Computed values

PBE+D3 gives ordered Ge$_{0.2}$Si$_{0.8}$C [P3m1] (ε$_{biax}$ = +1% in the (0001) plane, all other strains zero) a calculated band gap of 1.51 eV.
optB88-vdW gives tantalum nitride (TaN) [P6$_{3}$/mmc] ((0001) biaxial strain, ε = -3%) (remark: without LO-TO splitting) a top optical phonon of 582 cm⁻¹.
DFT (r2SCAN) predicts that Pb$_{5}$Ge$_{7}$ [Cm] (at the lattice parameters of Sn$_{5}$Ge$_{7}$) has a density of states within about 0.4 eV of the Fermi level of 0.386 states/eV per atom.
DFT (PBE) gives PbCdCl$_{4}$ [P4/mmm] a lowest optical phonon at the zone centre (negative if imaginary) of -81.58 cm⁻¹.
PBE+D3 predicts that ordered AlP$_{0.5}$As$_{0.5}$ [R3m] has a volume of 21.8 Å³ per atom.
DFT (PBE) gives HfZrGe$_{2}$O$_{8}$ [I-4m2] an energy of formation of -2.52 eV per atom.
DFT (PBE) gives β-silicon nitride [P6$_{3}$/m] ([1-100] axis strained uniaxially by -3%) a volume of 10.5 Å³ per atom. Measurements on unstrained Si3N4 (P63/m) find a volume of 10.39 Å³/atom (200 K, diffraction).
HSE06@PBE gives YInAl$_{2}$O$_{6}$ [R32] a calculated smallest direct gap of 3.778 eV.
DFT (PBE) gives ScZr$_{3}$Si$_{4}$ [Imm2] ((001) biaxial strain, ε = +1%) a volume of 18.0 Å³ per atom.
DFT (LDA) gives rock-salt tin antimonide a bulk modulus of 61 GPa.
PET-OMAD-S (machine-learned potential) predicts that InBN$_{2}$ [P3m1] (at 4 gigapascals) has a volume of 10.2 Å³ per atom.
PBE+D3(BJ) gives SnReSSe$_{3}$ [P3m1] ((0001) biaxial strain, ε = -2%) a strain normal to the (0001) plane of 2.026 %.
PET-MAD-S 1.6 (machine-learned potential) predicts that ordered W$_{0.5}$Mo$_{0.5}$Si$_{2}$ [C2/m] (+3% strain along [001], no Poisson relaxation) has an energy relative to the unstrained cell of 13.37 meV/atom and a uniaxial stress, positive in tension of 10.31 GPa.
PBE+D3(BJ) gives trigonal Te [P3121] (+2% uniaxial strain along [11-20], other dimensions held) a mean distance to the nearest neighbour of 2.911 Å, a shortest distance from Te to its first shell of neighbours of 2.911 Å and a longest distance from Te to its first shell of neighbours of 2.916 Å.
DFT (PBEsol) predicts that Li2PdIn [F-43m] (on the lattice of Li2PdAl) (remark: without LO-TO splitting) has a top optical phonon of 448 cm⁻¹.
DFT (r2SCAN) predicts that Ba$_{3}$Ca$_{2}$Bi$_{3}$ [P-4m2] (remark: doubtful: it includes the strain energy of another functional's geometry) has an energy of formation of -0.77 eV per atom.
DFT (r2SCAN) predicts that ordered GeSe$_{0.875}$Te$_{0.125}$ [C2/m] has an energy of formation of -0.11 eV per atom.
DFT (r2SCAN) predicts that wurtzite Si$_{0.5}$Ge$_{0.5}$ (remark: doubtful: it includes the strain energy of another functional's geometry) has an energy relative to the P3m1 structure of 12.85 meV/atom.
MACE-MPA-0 (machine-learned potential) predicts that SiC [P-3m1] (remark: doubtful: it relaxed to a cell whose proportions differ from the given one's by over 8%) has a volume of 10.6 Å³ per atom. As measured, SiC (24-layer polytype, R3m) has a volume of 10.37 Å³/atom (diffraction).
DFT (LDA) predicts that Ga$_{3}$Al$_{3}$PAs$_{5}$ [P3m1] has an energy of formation of -0.42 eV per atom.
PBE+D3(BJ) gives cubic lanthanum aluminate ((111) biaxial strain, ε = +4.5%) an energy relative to the unstrained cell of 56.87 meV/atom and a mean in-plane stress, positive in tension of 17.41 GPa.
DFT (PBEsol) predicts that In6GeS [P-6m2] has a density of states within about 0.2 eV of the Fermi level of 0.403 states/eV per atom.
PBE0 predicts that In$_{3}$GaTe$_{2}$Se$_{2}$ [Cm] ([100] axis strained uniaxially by -1.5%) has a calculated smallest direct gap of 1.266 eV.
PW91 predicts that hcp cadmium [P6$_{3}$/mmc] (at 4.5 gigapascals) (remark: doubtful: the cell may not be fully relaxed) has a density of states within about 0.2 eV of the Fermi level of 0.294 states/eV per atom and a mean Fermi velocity of 11.40 10⁵ m/s.
DFT (PBE) predicts that HfNbO₄ [#14] has an energy relative to the R-3m structure of -108.4 meV/atom.
SevenNet-l3i5+D3(BJ) (machine-learned potential) gives In$_{2}$AlAsSb$_{2}$ [P3m1] (at 6 gigapascals) a volume of 28.1 Å³ per atom.
hybrid DFT (HSE06) predicts that Ba2H3NO6 [P-62m] (on the lattice of Sr2H3NO6) has a calculated band gap of 3.72 eV.
PET-OMat-S (machine-learned potential) gives Al$_{5}$NP$_{3}$As [Cm] a shear modulus (Hill average) of 47.68 GPa and a Young's modulus (Hill average) of 120.8 GPa.
rigid-ion Morse (force field) predicts that α-cristobalite silica [P4$_{1}$2$_{1}$2] has an elastic constant C44 of 69.63 GPa, a Poisson's ratio (Hill average) of -0.144, a longitudinal speed of sound in a polycrystal of 5.259 km/s, a transverse speed of sound in a polycrystal of 3.946 km/s and an elastic Debye temperature of 532.9 K. When it is measured, the C44 is 67.2 GPa (Brillouin scattering), the Poisson's ratio is -0.164 (Hill average of Brillouin-scattering elastic constants) and the Debye temperature is 475 K (α-cristobalite, calorimetric, low-temperature limit, approximate). When SiO2 (P3121) is measured, the transverse speed of sound is 4.09 km/s (295 K, Voigt-Reuss-Hill average of measured elastic constants). When SiO2 (quartz, P3121) is measured, the longitudinal speed of sound is 5.73 km/s (single crystal, 293 K).
DFT (PBE) predicts that ordered Hf$_{0.75}$Zr$_{0.25}$O$_{2}$ [Amm2] (+1% strain along [001], no Poisson relaxation) has an energy relative to the unstrained cell of 0.742 meV/atom and a uniaxial stress, positive in tension of 2.529 GPa.
DFT (PBEsol) gives Y$_{6}$ScAlN$_{8}$ [C2/m] a density of 5.642 g/cm³, a mean distance to the nearest neighbour of 2.337 Å, a lattice constant a of 21.84 Å, a lattice constant b of 3.340 Å, a lattice constant c of 5.816 Å and a β of the conventional cell of 95.44 °.
DFT (LDA) predicts that NbNiGe2Si2 [C2] has a density of states within about 0.2 eV of the Fermi level of 0.594 states/eV per atom.